Simulation summary

Calculations on α-CuGaO$_2$ with DD-RSH-CAM yield a calculated largest eigenvalue gap in the neighborhood of the Fermi level of 3.089 eV and a calculated electronic gap between occupied and empty levels of 3.089 eV. Experimentally, CuGaO2 (R-3m) has a band gap of 2.55 eV (powder, optical absorption).

With LDA, we obtain for a two-dimensional crystal of HfTiSnS6 in Cm (1L nanosheet) (remark: doubtful: it includes the strain energy of another functional's geometry) a formation energy per atom of -1.13 eV atom⁻¹.

Calculations on a neutral O vacancy in LuLaO2 in R-3m (28-atom cell, from the pure elements) with r²SCAN+D3(BJ)-ATM yield a formation enthalpy of 6.81 eV.

Calculations on the FeSO$_4$(100) surface in Pmn2$_1$ (8.9-Å-thick slab) with HSE (remark: not the ground state) yield a net magnetic moment μ of 0.67 μ_B/atom.

With HSE, we obtain for the (11-20) surface of InBiSe2 in R3m (4.2 Å film) an ionization energy of 5.19 eV.

With HSE, we obtain for a neutral Cd-site vacancy (site 1 of 2) in Cd$_2$Zn$_4$SeTe$_5$ in P3m1 (36-atom supercell) (remark: doubtful: the run may have ended in a false, metastable or unconverged electronic or spin state) a calculated largest eigenvalue gap in the neighborhood of the Fermi level of 0.721 eV, a calculated electronic gap between occupied and empty levels of 0.000 eV, a total magnetization of the cell of 0.136 Bohr magnetons and a maximum spin magnetic moment on a single atom of 0.088 Bohr magnetons.

With r²SCAN+rVV10, we obtain for Pb on the Ga site in ordered In$_{0.75}$Ga$_{0.25}$N in P$\bar{4}$m2 (1 in every 8 substituted) (remark: doubtful) a ΔE$_{sub}$ of 2.74 eV.

Calculations on the (110) surface of LiVSi2O6 in C2/c (12.5 Å film) with HISS (remark: doubtful: this k-mesh is coarse for a metal) yield an electron affinity (EA) of 3.28 eV.

With HISS+SOC, we obtain for the (010) surface of Tl2Cu2HfSe4 in C2/m (3.8 Å film) a calculated E$_g$ (direct) of 2.114 eV.

Calculations on Cl on the Br site in Sr$_2$H$_2$BrI in P4mm (1 in every 4 substituted) with HSE yield a unit-cell parameter a of 4.228 Å, a unit cell dimension c of 8.165 Å, a mean dopant-site bond length (CN = 8) of 3.118 Å and a per-atom volume change ΔV/V$_0$ of -1.437 %.

With HSE06+D3(BJ), we obtain for W$_3$MoS$_2$Se$_4$Te$_2$ in P3m1 (remark: doubtful) a calculated largest eigenvalue gap in the neighborhood of the Fermi level of 0.328 eV.

With SevenNet-0+D3(BJ) (machine-learned potential), we obtain for a neutral Zr self-interstitial in Hf$_2$Zr$_2$S$_3$Se$_5$ in P1 (supercell size: 48 atoms, reference: pure elements) a formation enthalpy of -2.45 eV.

With r²SCAN, we obtain for Pb on the Mg site in Ca$_3$MgN in Pm$\bar{3}$m (1 in every 8 substituted) a density of states within about 0.4 eV of the Fermi energy of 0.608 states/eV per atom.

With r²SCAN+SOC, we obtain for Ga$_2$Al$_3$P$_3$Sb$_2$ in Imm2 a calculated energy gap of 1.12 eV.

Calculations on the SrTe$_2$(100) surface in I4/mcm (3.5-Å-thick slab) with N12-SX yield an ionization energy of 4.85 eV.

Calculations on In on the Mg site in ordered Mg$_{0.25}$Cd$_{0.75}$Po in I$\bar{4}$2m (1 in every 4 substituted) with r²SCANh yield a maximum spin magnetic moment on a single atom of 0.042 Bohr magnetons.

Calculations on As on the S site in SiSSe in P$\bar{1}$ (1 in every 12 substituted) with mTASK yield a calculated electronic gap between occupied and empty levels of 1.967 eV.

Calculations on the DyVO$_4$(001) surface in I4$_1$/a (5.6-Å-thick slab) with GGA-PBEsol yield an average nearest-neighbor distance ⟨d$_{NN}$⟩ of 1.797 Å, a film thickness t from the outermost nuclear positions of 4.553 Å and a shortest nearest-neighbor distance of 1.681 Å.

Calculations on Re on the Al site in CuAl$_2$O$_4$ spinel (1 in every 8 substituted) with v2-sregTM yield a density of states within about 0.4 eV of the Fermi energy of 0.434 states/eV per atom, a spin polarization near the Fermi level of -31.39 %, a total magnetization of the cell of 1.917 Bohr magnetons and a maximum spin magnetic moment on a single atom of 0.520 Bohr magnetons.

Calculations on Cu on the Mg site in MgCd$_2$HgS$_4$ in I$\bar{4}$2m (1 in every 4 substituted) with HSE yield a calculated electronic gap between occupied and empty levels of 0.000 eV.

With GGA-PBEsol, we obtain for the (010) surface of GaAl3BAs5 in Imm2 (7.7 Å film) a surface formation energy of 0.74 J m⁻².

Calculations on the CdO(0001) surface in P6$_3$/mmc (7.1-Å-thick slab) with LDA yield a surface formation energy of 0.67 J m⁻². Experimentally, CdO (Fm-3m) has a mean surface energy of 0.5 J/m² (rough surface enthalpy from heat of dissolution of powder, heat of solution calorimetry).

With r²SCAN, we obtain for a neutral Zn-on-Cd antisite (site 2 of 2) in Cd$_2$ZnS$_3$ in Pmn2$_1$ (24-atom supercell) a mean radial displacement of the defect's first coordination shell (positive outward) of -0.159 Å and a largest displacement magnitude among host-lattice atoms of 0.167 Å.

With r²SCAN, we obtain for a neutral Sb-site vacancy in CuSbSe in Pnma (supercell size: 24 atoms, reference: pure elements) (remark: doubtful) a formation enthalpy of 1.19 eV.

Calculations on the (100) surface of W2B3 in Imm2 (12.1 Å film) with rev-vdW-DF2 (remark: doubtful: it includes the strain energy of another functional's geometry) yield a surface formation energy of 3.71 J m⁻².

Calculations on Sb on the Ge site (site 1 of 2) in ordered Y$_4$Ge$_{2.5}$Sn$_{0.5}$ in I$\bar{4}$ (1 in every 10 substituted) with MACE-MPA-0 (machine-learned potential) yield a ΔE$_{sub}$ of -0.44 eV.

Calculations on a neutral Ge vacancy (site 2 of 3) in Ge5Si7 in P2 (48-atom cell) with r²SCAN yield a mean radial displacement of the defect's first coordination shell (positive outward) of -0.195 Å and a largest displacement magnitude among host-lattice atoms of 0.273 Å.

Calculations on BaCaSn in Pnma with MACE-MPA-0 (machine-learned potential) yield a formation energy per atom of -0.69 eV atom⁻¹.

Calculations on Hf2Zr2NbN5 in C2 with GGA-PBEsol yield a density of states within about 0.4 eV of the Fermi energy of 0.347 states/eV per atom.

Calculations on a neutral O vacancy (next to 1 Pd) in Ra2PdO3 in Immm (30-atom cell, from the pure elements) with BEEF-vdW (remark: doubtful: it includes the strain energy of another functional's geometry) yield a formation enthalpy of 3.27 eV.

With HISS, we obtain for Eu$_2$ZnCu$_3$Ga$_4$ in Cm (remark: doubtful: it includes the strain energy of another functional's geometry) an E$_{mix}$ (ref. EuCu$_2$Ga$_2$ and EuZn$_2$Ga$_2$, both P4/nmm) of -0.114 meV/atom.

With r²SCAN, we obtain for Cd on the Cu site in Cu$_2$GeS$_3$ in Imm2 (1 in every 10 substituted) a ΔE$_{sub}$ of 0.04 eV.